At the HSE06+D3(BJ) level, tetragonal barium indium oxide (BaIn2O4) (I4/mmm) shows a theoretical smallest direct gap of 2.445 eV. In experiments on BaIn2O4 (monoclinic, P21/c), the band gap is 2.8 eV (powder, diffuse reflectance).
According to HSE06+D3, monoclinic ruthenium oxide (RuO4) (C2/c) (pressurized to 3 GPa) has a theoretical smallest direct gap of 3.733 eV.